Calculations on La2GeMoO8 (space group I-4) with HSE06 yield a calculated widest gap near the Fermi level of 3.918 eV and a calculated gap between filled and empty levels of 3.918 eV. Calculations on a neutral vacant bromine site (Va(Br)) in a sheet of YFBr2 (36-atom cell) with AM05 yield a calculated widest gap near the Fermi level of 3.403 eV and a calculated gap between filled and empty levels of 0.121 eV. Calculations on vanadium at the niobium position in B-niobium pentoxide (1 in 8) with TPSSh yield a calculated widest gap near the Fermi level of 3.320 eV and a calculated gap between filled and empty levels of 3.320 eV. In the lab, undoped Nb2O5 (amorphous) shows a band gap of 3.4 eV. Calculations on In2MnTeO8 (space group Cmmm) with BEEF-vdW yield a calculated widest gap near the Fermi level of 0.492 eV and a calculated gap between filled and empty levels of 0.492 eV. With HSE06, we obtain for NaMnSi2O6 (space group C2/c) a calculated widest gap near the Fermi level of 3.024 eV, a calculated gap between filled and empty levels of 3.024 eV and a largest spin moment on one atom of 3.483 μB. Calculations on In2GaAl2As5 (space group I-4m2) with HSE06 yield a calculated widest gap near the Fermi level of 1.299 eV and a calculated gap between filled and empty levels of 1.299 eV. With r²SCAN, we obtain for Ge12Si19Sb (space group Cm) a calculated widest gap near the Fermi level of 0.375 eV and a calculated gap between filled and empty levels of 0.000 eV. With HSE06, we obtain for α-copper(II) orthovanadate a calculated widest gap near the Fermi level of 2.914 eV, a calculated gap between filled and empty levels of 2.914 eV and a largest spin moment on one atom of 0.761 μB. When it is measured, the band gap is 2.18 eV (powder, diffuse reflectance). With r²SCAN, we obtain for Rb6Zn3PTe5 (space group P1) (middle pair) a calculated widest gap near the Fermi level of 1.552 eV and a calculated gap between filled and empty levels of 0.697 eV. With MS-PBEl, we obtain for a neutral H vacancy in K2AgCoH6 (space group P-3m1) (30-atom cell) a calculated widest gap near the Fermi level of 1.298 eV and a calculated gap between filled and empty levels of 1.298 eV. With HSE06, we obtain for gold at the mercury position (Au(Hg)) (site 2 of 2) in SnHg3Se4 (space group I-42m) (1 in 12) a calculated widest gap near the Fermi level of 0.486 eV and a calculated gap between filled and empty levels of 0.000 eV. Calculations on copper at the antimony position (Cu(Sb)) in rhombohedral antimony telluride (7.14% Cu) with HSE06 yield a calculated widest gap near the Fermi level of 0.649 eV. Measurements on undoped Sb2Te3 (R-3m) find a band gap of 0.3 eV (300 K). Calculations on Cs3CuF6 (space group P-1) with HSE06 yield a calculated widest gap near the Fermi level of 3.971 eV, a calculated gap between filled and empty levels of 3.863 eV and a largest spin moment on one atom of 1.211 μB. Calculations on AgAuAl2O4 (space group P-6m2) with mBJ yield a calculated widest gap near the Fermi level of 0.967 eV and a calculated gap between filled and empty levels of 0.967 eV. With HSE06, we obtain for hexagonal GST-147 a calculated widest gap near the Fermi level of 0.533 eV and a calculated gap between filled and empty levels of 0.533 eV. In experiments on GeSb4Te7 (amorphous), the optical gap is 0.5 eV (film, optical transmission). With HISS, we obtain for Al substituting for Ga (site 3 of 3) in a sheet of InGa3Se4 (1 in 12) a calculated widest gap near the Fermi level of 2.978 eV and a calculated gap between filled and empty levels of 2.978 eV. Calculations on a neutral vacant gallium site (Va(Ga)) in Ag2Ga2STe3 (space group C2) (32-atom cell) with OFR2 yield a calculated widest gap near the Fermi level of 0.656 eV and a calculated gap between filled and empty levels of 0.000 eV. With DD-RSH-CAM, we obtain for a neutral vacant aluminum site (Va(Al)) in FeAlF6 (space group P-31c) (48-atom cell) a calculated widest gap near the Fermi level of 6.608 eV, a calculated gap between filled and empty levels of 1.808 eV, a net spin moment of the cell of 27 μB and a largest spin moment on one atom of 4.294 μB. With DD-PBE0, we obtain for Ag3PSe4 (space group Pmn21) a calculated widest gap near the Fermi level of 1.203 eV and a calculated gap between filled and empty levels of 1.203 eV. With LAK, we obtain for Cd2HgZn2Te5 (space group Cm) a calculated widest gap near the Fermi level of 0.782 eV and a calculated gap between filled and empty levels of 0.782 eV. Calculations on F substituting for O (site 2 of 3) in Ca3MgO4 (space group Pmmm) (1 in 16) with PBEsol (remark: doubtful: the moment doesn't fit the electron count, so bands are partly filled on this k-mesh) yield a calculated widest gap near the Fermi level of 3.808 eV and a calculated gap between filled and empty levels of 0.000 eV. Calculations on bromine at the oxygen position (Br(O)) (4-fold site) in α-zinc orthovanadate (1 in 16) with LDA yield a calculated widest gap near the Fermi level of 2.002 eV and a calculated gap between filled and empty levels of 0.069 eV. Experiment gives undoped Zn3V2O8 (Cmce) a band gap of 2.96 eV (powder, UV-vis absorption edge with integrating sphere). With HSE06, we obtain for a neutral yttrium antisite on the tantalum site (Y(Ta)) in YTaO4 (yttrium tantalate) (space group Pmn21) (24-atom cell) a calculated widest gap near the Fermi level of 2.403 eV, a calculated gap between filled and empty levels of 1.812 eV, a net spin moment of the cell of 2 μB and a largest spin moment on one atom of 0.745 μB. Experiment gives undoped YTaO4 (phase not stated) an optical gap of 5.0 eV (luminescence excitation spectrum). With HSE06+SOC, we obtain for a neutral native bismuth interstitial (Bi(i)) in CsMnBiCl6 (space group P312) (27-atom cell) a calculated widest gap near the Fermi level of 1.642 eV, a calculated gap between filled and empty levels of 1.642 eV, a net spin moment of the cell of 14.06 μB, a largest spin moment on one atom of 4.556 μB and a largest orbital moment on one atom, in size of 0.032 μB. Calculations on a neutral arsenic antisite on the aluminum site (As(Al)) (site 4 of 7) in InAl7P6As2 (space group Cm) (32-atom cell) with HSE06 yield a calculated widest gap near the Fermi level of 0.332 eV and a calculated gap between filled and empty levels of 0.232 eV. Calculations on neutral lithium in an interstitial position (Li(i)) in BaSrBiSbO6 (space group R3) (30-atom cell) with HSE06 yield a calculated widest gap near the Fermi level of 2.223 eV and a calculated gap between filled and empty levels of 0.000 eV. With HSE06, we obtain for In4GaAlP6 (space group P3m1) a calculated widest gap near the Fermi level of 1.510 eV and a calculated gap between filled and empty levels of 1.510 eV. With PBEsol, we obtain for tantalum at the uranium position (Ta(U)) in high-pressure uranium trioxide (1 in 8) a calculated widest gap near the Fermi level of 1.435 eV and a calculated gap between filled and empty levels of 0.296 eV. Experimentally, undoped UO3 (phase not stated) has a band gap of 2.3 eV. With B1WC, we obtain for CsCuZrSe3 (space group Cmcm) a calculated widest gap near the Fermi level of 1.192 eV and a calculated gap between filled and empty levels of 1.192 eV. Calculations on a neutral B vacancy (site 1 of 5) in Al3B5N5P3 (space group Cm) (32-atom cell) with r2SCAN+D3(BJ) (remark: doubtful: the cell, or its vacuum, may be too small for this result) yield a calculated widest gap near the Fermi level of 1.276 eV. Calculations on MgZn5S5Se (space group P3m1) with HISS yield a calculated widest gap near the Fermi level of 3.267 eV and a calculated gap between filled and empty levels of 3.267 eV. Calculations on Hf2WIrO8 (space group Cmmm) with TPSSh yield a calculated widest gap near the Fermi level of 0.752 eV, a calculated gap between filled and empty levels of 0.752 eV and a largest spin moment on one atom of 0.791 μB.